At the rVV10 level, C24H16F4I2N2 (#2) (remark: doubtful) shows a direction-averaged hole mass m_h (harmonic mean) of 3.191 m_0. Experimentally, GaCaGe (P63/mmc) has a = 4.225, c = 17.315 Å (diffraction). At the PBEsol level, GaCaGe (#194) shows a crystal density of 4.661 g cm⁻³, an average nearest-neighbor distance of 2.696 Å, a lattice parameter along the a axis of 4.227 Å, a lattice parameter c of 16.80 Å and a mean bond length between the Ge site and its 3 nearest neighbours of 2.544 Å. At the r²SCAN+D3(BJ) level, Ga2S2Te (R-3m) (-1% biaxial strain in the (0001) plane) shows a lattice parameter along the a axis of 3.607 Å, a lattice parameter c of 28.15 Å, a crystal density of 5.202 g cm⁻³, an average nearest-neighbor distance of 2.472 Å, a minimum distance from Ga to its nearest neighbors of 2.354 Å and a longest Ga–neighbour distance in the first coordination sphere of 2.354 Å. At the r2SCAN level, BaSbO3 (#221) (P = 2 GPa) shows a lattice parameter along the a axis of 4.213 Å, a crystal density of 6.820 g cm⁻³, an average nearest-neighbor distance of 2.281 Å and a mean bond length between the Sb site and its 6 nearest neighbours of 2.106 Å. According to r2SCAN, SnSi5C6 (#115) (remark: doubtful) has a direction-averaged hole mass m_h (harmonic mean) of 0.565 m_0. According to r2SCAN, SnCu4Pt3 (#12) (using the Pt3Pd4Sn cell parameters) has an average nearest-neighbor distance of 2.692 Å and a mean bond length between the Cu site and its 12 nearest neighbours of 2.806 Å. According to PBEsol, MoPd9Au2 (I4/mmm) has an atomic volume of 14.9 Å^3/atom. In experiments on unstrained KNbO3 (Amm2), the electronic permittivity is 4.69 and the refractive index is 2.33 (at 633 nm). At the PBEsol level, rhombohedral KNbO3 (R3m) (-1% biaxial strain in the (10-10) plane) shows a lowest zone-centre optic mode frequency (negative when imaginary) of 144.5 cm⁻¹, an ε_∞ (isotropic average) of 5.612 and a long-wavelength index of refraction (isotropic average) of 2.369. According to HSE06, Pt4CaSrSb4 (#99) has a mean density of states in a window of roughly ±0.2 eV centred on E_F of 0.392 states/eV per atom. At the PBEsol level, La2HoO4Cl (#123) shows a maximum spin magnetic moment on a single atom of 3.862 μB. At the vdW-DF2 level, SnTiBa2O6 (#123) (P4/mmm configuration, 33% heteroatomic pairs) (remark: doubtful: it includes the strain energy of another functional's geometry) shows a relative energy vs. Fm-3m ordering of 15.72 meV/atom. At the r2SCAN level, Hf3C2 (#127) shows a calculated bandgap energy of 0.00 eV. According to MACE-MPA-0 (machine-learned potential), Al2Ga2SbAs3 (#156) has a formation enthalpy of -0.32 eV/atom. At the HSE06 level, RhCa8 (#225) (remark: doubtful) shows a mean density of states in a window of roughly ±0.2 eV centred on E_F of 0.608 states/eV per atom. At the r2SCAN level, CuCsC2 (#123) (using the RbCuC2 cell parameters) shows a median optical excitation energy of 4.629 eV. According to r²SCAN+D3(BJ)-ATM, CGa4Cl6O (#160) (P = 1 GPa) has an atomic volume of 24.0 Å^3/atom.